{"formula": "InAuPdSn", "sg": "P3m1", "xc": "r²SCAN", "direction-averaged resistivity scaling figure of merit (ρ_0λ) [10⁻¹⁶ Ω m²]": 9.539, "ρλ figure of merit for basal-plane transport [10⁻¹⁶ Ω m²]": 8.592, "ρ_0λ along c [10⁻¹⁶ Ω m²]": 12.24, "Voigt-Reuss-Hill Poisson ratio ν_VRH": 0.402}
{"formula": "hcp cadmium", "sg": "P63/mmc", "lab value": "Poisson's ratio 0.3 (hexagonal, polycrystal), longitudinal speed of sound 2.78 km/s (plate (bulk) velocity), transverse speed of sound 1.5 km/s (293 K, isotropic solid)", "xc": "GGA-PBEsol", "remark": "doubtful: the k-mesh, or the interpolation on it, may be too coarse", "direction-averaged resistivity scaling figure of merit (ρ_0λ) [10⁻¹⁶ Ω m²]": 10.63, "ρλ figure of merit for basal-plane transport [10⁻¹⁶ Ω m²]": 11.55, "ρ_0λ along c [10⁻¹⁶ Ω m²]": 9.165, "Voigt-Reuss-Hill Poisson ratio ν_VRH": 0.420, "polycrystalline longitudinal elastic wave velocity v_l [km s⁻¹]": 2.836, "S-wave velocity of the polycrystalline material [km s⁻¹]": 1.052}
{"formula": "TiHfCN", "sg": "P4/mmm", "lab value": "TiHfCN (alloy, Fm-3m): Poisson's ratio 0.21 (sound velocity)", "xc": "r²SCAN", "direction-averaged resistivity scaling figure of merit (ρ_0λ) [10⁻¹⁶ Ω m²]": 10.27, "ρλ figure of merit for basal-plane transport [10⁻¹⁶ Ω m²]": 10.50, "ρ_0λ along c [10⁻¹⁶ Ω m²]": 9.828, "Voigt-Reuss-Hill Poisson ratio ν_VRH": 0.199, "polycrystalline longitudinal elastic wave velocity v_l [km s⁻¹]": 7.523, "S-wave velocity of the polycrystalline material [km s⁻¹]": 4.612}
{"formula": "HfTaC2", "sg": "P4/mmm", "case": "1 + 1 superlattice", "xc": "GGA-PBEsol", "direction-averaged resistivity scaling figure of merit (ρ_0λ) [10⁻¹⁶ Ω m²]": 9.680, "ρλ figure of merit for basal-plane transport [10⁻¹⁶ Ω m²]": 10.11, "ρ_0λ along c [10⁻¹⁶ Ω m²]": 8.929, "Voigt-Reuss-Hill Poisson ratio ν_VRH": 0.200, "polycrystalline longitudinal elastic wave velocity v_l [km s⁻¹]": 6.552, "S-wave velocity of the polycrystalline material [km s⁻¹]": 4.013}
{"formula": "hcp lithium", "lab value": "Li (Im-3m): longitudinal speed of sound 6030 m/s, or 6.03 km/s, transverse speed of sound 2.8 km/s; Li (bcc, Im-3m): Poisson's ratio 0.36 (polycrystal, derived from measured elastic moduli)", "xc": "GGA-PBEsol", "direction-averaged resistivity scaling figure of merit (ρ_0λ) [10⁻¹⁶ Ω m²]": 9.549, "ρλ figure of merit for basal-plane transport [10⁻¹⁶ Ω m²]": 9.373, "ρ_0λ along c [10⁻¹⁶ Ω m²]": 9.920, "Voigt-Reuss-Hill Poisson ratio ν_VRH": 0.315, "polycrystalline longitudinal elastic wave velocity v_l [km s⁻¹]": 6.108, "S-wave velocity of the polycrystalline material [km s⁻¹]": 3.172}
{"formula": "IrRhAl2", "sg": "P4/mmm", "case": "1/1 superlattice", "xc": "GGA-PBEsol", "direction-averaged resistivity scaling figure of merit (ρ_0λ) [10⁻¹⁶ Ω m²]": 19.36, "ρλ figure of merit for basal-plane transport [10⁻¹⁶ Ω m²]": 19.20, "ρ_0λ along c [10⁻¹⁶ Ω m²]": 19.69, "Voigt-Reuss-Hill Poisson ratio ν_VRH": 0.300, "polycrystalline longitudinal elastic wave velocity v_l [km s⁻¹]": 5.816, "S-wave velocity of the polycrystalline material [km s⁻¹]": 3.107}
{"formula": "NbCo2Al", "sg": "P4/mmm", "xc": "r²SCAN", "direction-averaged resistivity scaling figure of merit (ρ_0λ) [10⁻¹⁶ Ω m²]": 8.140, "ρλ figure of merit for basal-plane transport [10⁻¹⁶ Ω m²]": 7.739, "ρ_0λ along c [10⁻¹⁶ Ω m²]": 9.079, "Voigt-Reuss-Hill Poisson ratio ν_VRH": 0.290, "polycrystalline longitudinal elastic wave velocity v_l [km s⁻¹]": 6.641, "S-wave velocity of the polycrystalline material [km s⁻¹]": 3.613}
{"formula": "MgCu2", "sg": "P6/mmm", "case": "at the lattice parameters of LaCu2", "xc": "r²SCAN", "direction-averaged resistivity scaling figure of merit (ρ_0λ) [10⁻¹⁶ Ω m²]": 10.03, "ρλ figure of merit for basal-plane transport [10⁻¹⁶ Ω m²]": 8.812, "ρ_0λ along c [10⁻¹⁶ Ω m²]": 13.84, "Voigt-Reuss-Hill Poisson ratio ν_VRH": 0.242, "polycrystalline longitudinal elastic wave velocity v_l [km s⁻¹]": 2.214, "S-wave velocity of the polycrystalline material [km s⁻¹]": 1.292}